Simulation summary

- Tl2Ga2SeTe3 (space group Fmm2): HSE calculated band-gap energy 0.74 eV
- LiAlPb2O6 (space group P4/mmm): GGA-PBE ρ_calc 6.210 g/cm^3, average distance from each atom to its closest neighbor 2.267 Å, lattice constant a 4.082 Å, c 8.736 Å, avg. NN distance at the Pb site (6 neighbors) 2.167 Å
- high tridymite (SiO2), +2.25% [0001]/[1-100] shear strain: GGA-PBE (remark: doubtful) hole effective mass mh* harmonically averaged over directions 1.501 m_0
- tetragonal BaPbSn2O6 (barium lead tin oxide) (space group I-42m), (001)-plane biaxial strain: +3%, cell clamped out of plane: SevenNet-0 (machine-learned potential) strain energy Es 24.87 meV per atom, avg. in-plane stress (+ = tension) 8.506 GPa
- tungstenite (WS2) (space group P6_3/mmc): rev-vdW-DF2 calculated band-gap energy 0.97 eV [measured: band gap = 1.35 eV (indirect)]
- orthorhombic SnSiO4 (space group C222_1): GGA-PBE CBM effective mass 0.57 m_0
- hexagonal Ta2NbN3 (tantalum niobium nitride) (space group P-62m), under uniaxial strain of +3% in the [0001] direction: SevenNet-l3i5 (machine-learned potential) V/N 11.9 Å³/atom
- W2Se3S, two-dimensional crystal: GGA-PBE (remark: without LO-TO splitting) ω_max(Γ) 382 1/cm
- monoclinic SnGe2SiO8 (space group Pm), under uniaxial strain of -4.5% in the [010] direction: GGA-PBEsol hole effective mass mh* harmonically averaged over directions 1.372 m_0, strain energy Es 26.85 meV per atom, axial stress under uniaxial loading (tensile positive) -20.12 GPa
- silver subfluoride (Ag2F) (space group P-3m1): PET-OMat-S (machine-learned potential) modulus of rigidity (Hill average) 18.98 GPa, Young's modulus (Voigt–Reuss–Hill average) 52.75 GPa, elastic constant C11 95.27 GPa, elastic constant C12 54.75 GPa, elastic constant C13 68.77 GPa, elastic constant C33 184.0 GPa
- tetragonal Mn-Fe-Pd-Ni compound MnFePd3Ni3 (space group P-4m2), +1% [110] uniaxial strain, lateral dimensions fixed: GGA-PBEsol magnetic moment 1.22 μB/atom
- orthorhombic C (space group Fmmm), +2% [100] uniaxial strain, lateral dimensions fixed: rev-vdW-DF2 (remark: without LO-TO splitting) ω_max(Γ) 1519 1/cm [measured: C (Fmmm): highest zone-centre phonon = 1584 cm⁻¹ (nanostructure, Raman)]
- Sn2PbSi (space group P-4m2): LAK electronic density of states near the Fermi level (within about 0.2 eV) 0.083 states/eV per atom
- monoclinic Ti2VMoN4 (titanium vanadium molybdenum nitride) (space group Cm), (010)-plane biaxial strain: +1.2%: DFT-LDA electronic density of states near the Fermi level (within about 0.2 eV) 0.477 states/eV per atom
- trigonal HfZr2VSe8 (hafnium zirconium vanadium selenide) (space group P3m1), at the lattice parameters of HfZr2VS8: rev-vdW-DF2 average distance from each atom to its closest neighbor 2.606 Å, avg. NN distance at the Se site (3 neighbors) 2.606 Å
- GeSiO4 (space group Cmmm), +2% biaxial strain in the (100) plane, other dimensions held: GGA-PBEsol low-frequency dielectric constant 14.4
- tetragonal Fe-Co-Pt compound Fe2Co3Pt3 (space group P-4m2): GGA-PBEsol ρ_calc 14.34 g/cm^3, average distance from each atom to its closest neighbor 2.574 Å, lattice constant a 3.700 Å, c 7.389 Å, avg. NN distance at the Pt site (12 neighbors) 2.627 Å
- Al3In (space group I4/mmm): r²SCAN density of states at the Fermi level 0.424 states/eV per atom, ⟨vF⟩ 14.85 10⁵ m/s
- orthorhombic Sc3InN4 (scandium indium nitride) (space group Pmmm): r2SCAN+rVV10 bulk elastic modulus 210 GPa
- trigonal PtVSSe3 (space group P3m1), (0001)-plane biaxial strain: -1.6%: PBE+D3(BJ) perpendicular strain ε⊥ along the (0001) normal 2.194 %
- orthorhombic Li-Sn compound Li7Sn2 (space group Cmmm): rev-vdW-DF2 V/N 17.9 Å³/atom [measured: volume = 17.84 Å³/atom (diffraction)]
- monoclinic Lu-Zr-Pt-Au compound LuZrPtAu3 (space group Cm), 8 GPa: revPBE density of states at the Fermi level 0.350 states/eV per atom
- Ga4Al2P3As3 (space group P3m1), on the lattice of In4Al2P3As3: PBEsol0 calculated band-gap energy 1.27 eV
- TaNb2VO10 (space group Pm), -0.75% uniaxial strain along [100]: r2SCAN+D3(BJ) lattice constant a 6.517 Å, b-axis lattice constant 3.756 Å, c 6.780 Å, ρ_calc 5.780 g/cm^3, average distance from each atom to its closest neighbor 1.816 Å, minimum first-shell distance around Ta 1.808 Å